Computed values

| compound | space group | case | method | remark | volume per atom [Å^3/atom] | measured |
|---|---|---|---|---|---|---|
| C10H24Cu2N4O8 | P-1 | - | CHGNet 0.3.0+D3(BJ) (machine-learned potential) | not the ground state | 8.2 | volume = 8.57 Å³/atom (123 K, diffraction) |
| Ga6NP4As | P3m1 | at 10 GPa | DFT-r2SCAN | - | 17.5 | - |
| CuAu-type copper indium sulfide | - | +1% uniaxial deformation along [110] | DFT-PBEsol | - | 20.8 | unstrained CuInS2 (I-42d): volume = 21.20 Å³/atom (diffraction) |
| IrSi4O10 | P4/ncc | - | r²SCAN+rVV10 | - | 13.6 | - |